Calculations on the (010) face of ordered Mg0.8Cd0.2O (Immm) (6.6 Å slab) with SevenNet-0 (machine-learned potential) yield a γ_surf of 0.70 J/m².
Calculations on cadmium incorporated on the indium sublattice (site 3 of 3) in ordered In0.5Ga0.5P (P3m1) (1/9 substitution) with DFT (LDA) (remark: doubtful) yield a net magnetic moment of the simulation cell (spin only) of 0.000 Bohr magnetons and a largest atomic spin magnetic moment of 0.000 Bohr magnetons.
With RPBE, we obtain for the (11-20) face of Ga2NAs (P3m1) (5.4 Å slab) an ionization potential (IP) of 4.97 eV.
Calculations on the (0001) face of hexagonal germania (5.7 Å slab) with DFT (LDA) (remark: doubtful: it includes the strain energy of another functional's geometry) yield a γ_surf of 1.91 J/m².
With rVV10, we obtain for ordered W0.5Mo0.5Se2 (P-6m2) an a of 3.354 Å and a c-axis lattice parameter of 13.15 Å.
With PBE+D3(BJ), we obtain for niobium incorporated on the tungsten sublattice (site 2 of 2) in HfW3S8 (P-6m2) (1/9 substitution) a DOS within ~0.4 eV of EF of 0.200 states/eV per atom.
With optB88-vdW, we obtain for the (001) face of C49 titanium disilicide (Cmcm) (8.8 Å slab) a DOS within ~0.2 eV of EF of 0.336 states/eV per atom.
Calculations on PtNi2Si3 (P-4m2) with DFT (LDA) yield a volume of 13.3 Å³ per atom.
Calculations on the neutral boron vacancy (site 6 of 6) in B2NP (Cm) (24 atoms/cell) with DFT-PBEsol yield a calculated highest occupied to lowest unoccupied eigenvalue gap of 0.000 eV.
Calculations on Al4Cu2NiPt (Pmm2) with PW91 yield a DOS within ~0.4 eV of EF of 0.253 states/eV per atom.
Calculations on a nanosheet of ordered Hf0.75Zr0.25S1.25Se0.75 (Pm) (N = 2 layers) with HSE06@PBE yield a calculated band gap Eg of 1.54 eV.
Calculations on monoclinic wolframite scandium niobate with DFT-PBE yield a volume of 11.9 Å³ per atom.
With DFT-r2SCAN, we obtain for boron incorporated on the carbon sublattice (site 1 of 2) in Ta6C2N (P312) (1/6 substitution) an a of 5.383 Å, a c-axis lattice parameter of 4.913 Å, a ⟨d⟩ from the doped site to its 6 NNs of 2.205 Å and a lattice volume change on a per-atom basis of 0.692 %.
With PBE+D3(BJ), we obtain for zinc incorporated on the gallium sublattice (next to 1 Ga and 3 Te) in ordered GaTe0.5Se0.5 (P-6m2) (1/16 substitution) an a of 3.931 Å, a c-axis lattice parameter of 16.16 Å, a ⟨d⟩ from the doped site to its 4 NNs of 2.563 Å and a lattice volume change on a per-atom basis of -1.326 %.
Calculations on the (101) face of CuAl2-type chromium diantimonide (8.6 Å slab) with DFT-PBE yield a DOS within ~0.2 eV of EF of 0.783 states/eV per atom, a spin polarization around the Fermi energy of 21.56 % and a largest atomic spin magnetic moment of 2.922 Bohr magnetons.
With HSE06@PBE, we obtain for the (100) surface of Li2PbGeS4 (I-42m) (6.5 Å film) an ionization potential (IP) of 6.89 eV.
With DFT-PBE, we obtain for the (010) face of AlAgSeTe (Cc) (8.8 Å slab) a γ_surf of 0.26 J/m².
With DFT-PBE, we obtain for the (11-20) face of AgLiCl2 (R-3m) (3.7 Å slab) an ionization potential (IP) of 7.09 eV.
Calculations on neutral boron at an interstitial site in L10 FeNi (P4/mmm) (32 atoms/cell) with DFT-r2SCAN yield a DOS within ~0.4 eV of EF of 0.550 states/eV per atom, a spin polarization around the Fermi energy of -49.91 %, a net magnetic moment of the simulation cell (spin only) of 54.12 Bohr magnetons and a largest atomic spin magnetic moment of 2.910 Bohr magnetons.
With DFT-PBEsol, we obtain for a neutral boron-on-phosphorus antisite in GaBPAs (R3m) (28 atoms/cell) a DOS within ~0.4 eV of EF of 0.148 states/eV per atom.
With PET-MAD-S 1.6 (machine-learned potential), we obtain for Ti3CN2 (P-3m1) a bulk modulus B0 of 252 GPa.
With PET-OMat-S (machine-learned potential), we obtain for Pt4Ni2FeMn (I4/mmm) a bulk modulus B0 of 146 GPa.
Calculations on ordered Cd0.5Hg0.5Se0.5Te0.5 (R3m) with Stillinger-Weber (force field) yield a volume of 30.9 Å³ per atom.
Calculations on NbMoS4 (P-6m2) with DFT (LDA) yield a DOS within ~0.4 eV of EF of 0.364 states/eV per atom.
Calculations on the (100) face of NbTaO5 (Pmn21) (5.7 Å slab) with MACE-MPA-0 (machine-learned potential) yield a γ_surf of 0.57 J/m².
Calculations on a neutral Si vacancy in ZnSiO3 (C2/m) (30-atom cell, from the pure elements) with SevenNet-0 (machine-learned potential) yield an E_f of 11.71 eV.
With HSE06@PBE, we obtain for the (100) surface of Ga3PSb2 (Imm2) (8.3 Å film) an ionization potential (IP) of 5.10 eV.
Calculations on chromium incorporated on the manganese sublattice in manganese disulfide (MnS2) (Fd-3m) (x_Cr = 12.5%) with DFT-PBEsol (remark: doubtful: the average over energy may be far from the value at the Fermi level itself, and can even change the other way) yield a spin polarization around the Fermi energy of 11.73 %.
With WC, we obtain for the (11-20) face of tantalum phosphide (TaP) (P-6m2) (9.9 Å slab) a calculated band gap Eg of 0.00 eV. When bulk TaP (I41md) is measured, the band gap is 0 eV (metallic, no gap).
Calculations on Co2Pd (P63/mmc) with DFT-PBEsol yield a DOS within ~0.2 eV of EF of 1.238 states/eV per atom, a spin polarization around the Fermi energy of -78.57 % and a largest atomic spin magnetic moment of 1.895 Bohr magnetons.
Calculations on ilmenite-type MgSnO3 (R-3) with DFT-PBEsol yield a volume of 11.3 Å³ per atom.
With DFT-PBEsol, we obtain for zinc-blende SiGe (F-43m) a Hill shear modulus of 56.28 GPa, an isotropic Young's modulus in the Voigt–Reuss–Hill (VRH) scheme of 137.3 GPa, a C11 of 137.8 GPa, a C12 of 53.63 GPa, a C44 of 68.39 GPa and a ν (Hill average) of 0.220.